We ran PET-OMat-S (machine-learned potential) on TaPt₂ in I4/mmm and found that its average volume per atom is 16.4 Å^3/atom. As measured, TaPt2 (Cmcm) has a volume of 15.90 Å³/atom (diffraction).
When ZrNbSb in I4/mmm (+1% (100) biaxial strain) is calculated with PET-MAD-S 1.6 (machine-learned potential), the average volume per atom is 21.2 Å^3/atom.
When KInS₃ in Cmc2₁ is calculated with PET-OMAD-S (machine-learned potential), the average volume per atom is 24.8 Å^3/atom.
When SbSO in I4/mmm is calculated with r2SCAN+D3(BJ)-ATM, the average volume per atom is 17.2 Å^3/atom.
We ran r2SCAN on K₃TaS₄ in I4̄3m and found that its average volume per atom is 29.2 Å^3/atom. In experiments on K3TaS4 (Pnma), the volume is 29.71 Å³/atom (293 K, diffraction).
When TiWN₂ in Pmmn is calculated with PBEsol, the average volume per atom is 9.6 Å^3/atom.
When Te₄Sb₃AsBr₄ in Cm is calculated with rVV10, the average volume per atom is 33.4 Å^3/atom.
When CsMgSbBr₆ in P312 (at 1.5 GPa) is calculated with PBEsol, the average volume per atom is 34.8 Å^3/atom.
We ran r2SCAN on barium metaantimonate in P4/mmm (+2% (001) biaxial strain) and found that its average volume per atom is 14.4 Å^3/atom. As measured, unstrained BaSb2O6 (P-31m) has a volume of 15.59 Å³/atom (294 K, diffraction).
When ZrSiGe2O8 in Immm (at 5 GPa) is calculated with SCAN0, the average volume per atom is 9.5 Å^3/atom.
We ran PBEsol on HfIrGa in F4̄3m and found that its average volume per atom is 19.0 Å^3/atom.
When MgZn2Se3 in P63mc is calculated with rSCAN, the average volume per atom is 23.8 Å^3/atom.
We ran HSE06 on Ca₂Co₂Ge₂C in C2/m and found that its average volume per atom is 16.4 Å^3/atom.
When LiCuGa₂Se₄ in I4̄ is calculated with r2SCAN+rVV10, the average volume per atom is 22.1 Å^3/atom.
We ran MACE-MPA-0 (machine-learned potential) on BaNi3Li2 in P6/mmm and found that its average volume per atom is 16.8 Å^3/atom.
We ran rVV10 on Sn₂CdO₂Cl₂ in C2/m and found that its average volume per atom is 21.6 Å^3/atom.
We ran PBEsol on ScZr2Ge6 in P6/mmm and found that its average volume per atom is 18.6 Å^3/atom.
When LiSe₃S₅ in P1 is calculated with rVV10, the average volume per atom is 23.1 Å^3/atom.
We ran LDA on Cu₃AsSe₃S in R3m and found that its average volume per atom is 19.9 Å^3/atom.
We ran PET-OMat-S (machine-learned potential) on SnZn₄Se₅ in Imm2 and found that its average volume per atom is 26.1 Å^3/atom.
When Mg₂HfRh₄In in P4/mmm is calculated with rVV10, the average volume per atom is 16.4 Å^3/atom.
We ran r2SCAN+D3(BJ)-ATM on InGa4As5 in Imm2 and found that its average volume per atom is 23.5 Å^3/atom.
When Ti₅WC₃ in P3m1 is calculated with PBEsol, the average volume per atom is 12.7 Å^3/atom.
When MgScMoO₄ in Imma is calculated with r2SCAN, the average volume per atom is 11.4 Å^3/atom.